Simulation summary

Q: What does rSCAN give for SrHfAu2Ga2 (space group P-6m2)?
A: The computed band gap is 0.00 eV.

Task: estimate the GLLB-SC result for MgZn3Se4 (space group P3m1).
Answer: computed band gap 2.59 eV

Task: estimate the DD-r2SCANH result for Cs5AuSOSe (space group P4mm).
Answer: computed band gap 3.85 eV

Task: estimate the r²SCAN result for CoIr2Si6 (space group P-3m1).
Answer: computed band gap 0.00 eV

Q: What does HSE give for Fr2AgGaF6 (space group Fm-3m) (+1.5% biaxial strain in the (111) plane, other dimensions held)?
A: The computed band gap is 4.86 eV.

Q: What does evGW0@r2SCAN give for CsCdTlF4 (space group I4mm)?
A: The computed band gap is 6.88 eV.

Task: estimate the GW (G₀W₀@PBEsol) result for TiAs2O6H2 (space group P-3) (in the unit cell of TiAs2O6F2).
Answer: computed band gap 5.24 eV

Task: estimate the HSE result for NiAu2Zn3 (space group P4/mmm).
Answer: computed band gap 0.00 eV

Q: What does HSE give for SnGeSi (space group C2/m) (-2.4% biaxial strain in (100), no Poisson relaxation)?
A: The computed band gap is 0.38 eV.

Task: estimate the HSE result for AgIn2PS2 (space group I-4m2).
Answer: computed band gap 1.20 eV

When PtO2 (P-3m1) is measured, the band gap is 1.3 eV (film, optical).
Task: estimate the HSE06+D3(BJ) result for α-PtO2 (space group P63mc).
Answer: computed band gap 3.01 eV

When RuGe (P213) is measured, the band gap is 0.15 eV (B20 cubic, ceramic, electrical resistivity).
Task: estimate the DFT-LDA result for B20 RuGe (space group P213) (remark: doubtful: the gap is so narrow that the bands may be crossed or inverted).
Answer: computed band gap 0.13 eV

Task: estimate the DD-RSH-CAM result for CsNaSe (space group P-6m2) (in the unit cell of CsNaS).
Answer: computed band gap 3.61 eV

In experiments on unstrained Si3N4 (cubic spinel, Fd-3m), the band gap is 4.8 eV (powder, soft X-ray absorption and emission spectroscopy).
Q: What does HSE give for gamma-Si3N4 (space group Fd-3m) (uniaxially strained by +2.4% along [001], zero transverse strain)?
A: The computed band gap is 4.53 eV.

Task: estimate the HSE result for MgCdHg2Se4 (space group I-42m) (+1.6% uniaxial strain along [100]).
Answer: computed band gap 1.05 eV

Task: estimate the OFR2 result for Mg2Zn2SeTe3 (space group P-4m2) (+2.25% shear strain between [100] and [001]).
Answer: computed band gap 1.89 eV